DFT results

crystal	space group	case	functional	result	lab value
Ta2IrCo5	Amm2	-2.4% biaxial strain in the (010) plane	PBEsol	a 4.064 Å; unit cell dimension b 5.336 Å; lattice constant c 8.734 Å; calculated density 14.88 g/cm³; average nearest-neighbor distance 2.466 Å; shortest bond length from Ta to its first coordination sphere 2.477 Å	-
δ-WN	P-6m2	-	revPBE	volume per atom 10.4 Å3/atom	volume = 10.23 Å³/atom (diffraction)